DFT results

1. Th2Si(P2O7)3 [P-1]: DFT-r2SCAN mean atomic volume 14 Å³ per atom
2. CsPbF3 [Pna21]: DFT-r2SCAN mean atomic volume 22 Å³ per atom [experiment: CsPbF3 (Pm-3m): volume 21.77 Å³/atom (diffraction)]
3. WO$_2$Cl$_2$ [Pmc2$_1$]: r²SCAN+rVV10 mean atomic volume 24 Å³ per atom
4. RhPdPt$_2$H [R3m]: DFT-r2SCAN mean atomic volume 12 Å³ per atom
5. HgI$_2$ [Cmc2$_1$]: HSE06+D3 mean atomic volume 37 Å³ per atom [experiment: volume 40.75 Å³/atom (diffraction)]
6. TlAcSe$_2$ [P6$_3$/mmc]: DFT-r2SCAN mean atomic volume 35 Å³ per atom
7. Ta$_3$Be$_2$ [P4/mbm]: DFT-r2SCAN mean atomic volume 14 Å³ per atom
8. CuBe$_2$BS$_4$ [Pmn2$_1$]: DFT-HSE06 mean atomic volume 14 Å³ per atom
9. Cs2SnICl3 [Cm]: r²SCAN+rVV10 mean atomic volume 40 Å³ per atom
10. Ni$_2$Al [P-3m1]: DFT-r2SCAN mean atomic volume 11 Å³ per atom
11. KZnC3Sb [P-3m1]: r²SCAN+rVV10 mean atomic volume 18 Å³ per atom
12. ScFeCoSi$_2$ [I-4m2]: DFT-r2SCAN mean atomic volume 14 Å³ per atom
13. Hf6PbBi [Pm-3]: DFT-PBEsol mean atomic volume 22 Å³ per atom
14. (H3O)UVO6 [P21/c]: r²SCAN+rVV10 mean atomic volume 11 Å³ per atom
15. K2NiPt2Te4 [Fmmm]: r²SCAN+rVV10 mean atomic volume 29 Å³ per atom
16. Mn$_3$Fe$_6$Al$_3$C$_2$ [P4/mmm]: DFT-r2SCAN mean atomic volume 12 Å³ per atom
17. AlPS$_4$ [P-42c]: DFT-r2SCAN mean atomic volume 22 Å³ per atom [experiment: AlPS4 (P222): volume 23.99 Å³/atom (diffraction)]
18. LaBiNb2O8 [C2]: DFT-PBEsol mean atomic volume 13 Å³ per atom
19. AgScTe$_4$ [P2$_1$/c]: DFT-r2SCAN mean atomic volume 30 Å³ per atom
20. Ac$_4$Pd$_{11}$Cu [I4/mmm]: DFT-r2SCAN mean atomic volume 20 Å³ per atom
21. CsNa$_2$As [Fm-3m]: r²SCAN+rVV10 mean atomic volume 28 Å³ per atom
22. AgAlTe$_2$ [I-42d]: DFT-r2SCAN mean atomic volume 31 Å³ per atom [experiment: volume 29.31 Å³/atom (diffraction)]
23. RbInSn$_2$F$_6$ [Fm-3m]: r²SCAN+rVV10 mean atomic volume 20 Å³ per atom
24. ScMo$_2$Zn$_5$C$_2$ [R-3m]: r²SCAN+rVV10 mean atomic volume 14 Å³ per atom